Within PBEsol+U+SOC, post-perovskite MgGeO3 (Cmcm, No. 63) is found to have a theoretical largest E_g near the Fermi energy of 2.906 eV and a theoretical E_LUMO − E_HOMO of 2.906 eV. Experiment gives MgGeO3 (Pbca) an optical gap of 5.68 eV (polycrystal, 295 K, diffuse reflectance).
Within GGA-PBEsol, a (10-10)-oriented film of PdPt2Sr6 (about 13 Å thick (on the ordered crystal's own axes), with Ni for the outermost Pt) is found to have a theoretical bandgap of 0.0 eV.